Formula  Symmetry  measured  Functional  Result
RbCu2VS4  Ama2  a = 7.382, b = 18.187, c = 5.413 Å (293 K, diffraction, on the paper's own axes)  optB86b-vdW  cell length a 7.314 Å; lattice parameter b 18.098 Å; c-axis length 5.383 Å
rubidium hexafluorozirconate  P-3m1, trigonal  a = 6.16, c = 4.82 Å (X-ray diffraction)  vdW-DF3-opt2  cell length a 6.099 Å; c-axis length 4.746 Å
Cs2Hg3I8  Cm  -  vdW-DF-cx  cell length a 7.346 Å; lattice parameter b 21.809 Å; c-axis length 7.628 Å; unit-cell angle β 110.35 degrees
L12 Pd₃Lu  -  a = 4.029 Å (diffraction)  hybrid DFT (HSE06)  cell length a 4.064 Å
europic fluoride  Pnma, orthorhombic  a = 6.623, b = 7.018, c = 4.396 Å (293 K, X-ray diffraction, on the paper's own axes)  DFT (r2SCAN)  cell length a 6.665 Å; lattice parameter b 7.053 Å; c-axis length 4.415 Å
Ruddlesden-Popper Zr₂Ba₃S₇  P4₂/mnm, tetragonal  a = 7.079, c = 25.437 Å (n=2 Ruddlesden-Popper, with octahedral rotation, single crystal, single-crystal X-ray diffraction)  HSEsol  cell length a 7.052 Å; c-axis length 25.080 Å
zinc-blende AlAs  F-43m  a = 5.662 Å (cubic)  vdW-DF3-opt2  cell length a 5.696 Å
tricalcium tungstate  P2₁/c, monoclinic  a = 5.54, b = 5.79 Å (powder XRD, on the paper's own axes)  PBE+U  cell length a 5.578 Å; lattice parameter b 5.852 Å; c-axis length 9.801 Å; unit-cell angle β 124.45 degrees